Calculated properties

Compound & Space group & System & Functional & Volume per atom [Å^3/atom] & experimental value \\
\hline
orthorhombic HfPdSi & Pnma, #62 & under an applied pressure of 10 GPa & DFT-LDA & 14.7 & HfPdSi (Pnma) at ambient pressure: volume 16.05 Å³/atom (diffraction) \\